DFT results

- AlRh$_{2}$S$_{4}$ (C2/m): r²SCAN+rVV10 atomic volume 16 Å^3/atom
- ZnBe4S5 (P21): r2SCAN atomic volume 15 Å^3/atom
- Cu$_{2}$Te$_{2}$Se(011) (P$\bar{1}$): r2SCAN surface energy 0.2 J/m²
- Cs$_{2}$CuVTe$_{4}$ (Fddd): HSE06 calculated band-gap energy 1.1 eV
- Mg$_{3}$Fe$_{8}$Ti(SO$_{4}$)$_{8}$F$_{8}$ (P1): r²SCAN+U atomic volume 12 Å^3/atom
- CuNiMn$_{2}$S$_{4}$(103) (I$\bar{4}$2m): r2SCAN work function Φ 5.7 eV
- TiW2N4 (Pmma): r2SCAN formation enthalpy -1.0 eV/atom
- MgCdSi$_{2}$As$_{4}$ (I$\bar{4}$): r²SCAN+rVV10 magnetization M 0.0 Bohr magnetons per atom
- Na$_{13}$Nb$_{4}$O$_{17}$ (P$\bar{1}$), element: O: r2SCAN formation energy of a surface O vacancy -0.48 eV
- Mn$_{2}$TiSi(110) (Fm$\bar{3}$m): r2SCAN work function Φ 4.5 eV
- FeNi$_{9}$Ga$_{2}$ (P$\bar{3}$m1): r2SCAN formation enthalpy -0.2 eV/atom
- Lu3YO6 (R-3): PBE0 formation enthalpy -3.7 eV/atom
- CeIr$_{3}$B(001) (Cm): r2SCAN N$_{2}$ adsorption energy ΔE$_{ads}$ in the molecular state from r2SCAN -0.75 eV
- GdFeIn$_{12}$Se$_{21}$ (P1): r²SCAN+rVV10 atomic volume 26 Å^3/atom
- Li$_{2}$GdSiN$_{3}$ (C2/m): r²SCAN+rVV10 shear modulus μ 56 GPa, E-modulus 136 GPa
- Sc$_{2}$(NH$_{2}$)F$_{5}$ (C2): HSE06 calculated band-gap energy 6.5 eV
- CsLiMg$_{2}$Te$_{3}$ (P222$_{1}$): HSE06 calculated minimum direct band gap 2.99 eV, calculated band gap including spin-orbit coupling 2.81 eV
- weberite-type Y$_{3}$TaO$_{7}$ (C222$_{1}$): r2SCAN formation energy of a surface O vacancy 5.62 eV
- alpha-VTeO$_{4}$: r²SCAN+U+rVV10 atomic volume 13 Å^3/atom; vs experiment: volume = 13.41 Å³/atom (diffraction)
- Zr3SiC2N2 (P63mc): r2SCAN atomic volume 12 Å^3/atom
- CeZnZr$_{3}$N$_{6}$(130) (Cmc2$_{1}$): r2SCAN surface energy 1.2 J/m²
- TiWFe$_{2}$Os$_{2}$Al$_{2}$ (I$\bar{4}$2d): r2SCAN calculated band-gap energy 0.0 eV
- Bi2HgO2S2 (P-4m2): r2SCAN formation enthalpy -0.8 eV/atom
- CuAg$_{5}$Zn$_{4}$Al$_{2}$ (Pmm2): PBEsol magnetization M 0.0 Bohr magnetons per atom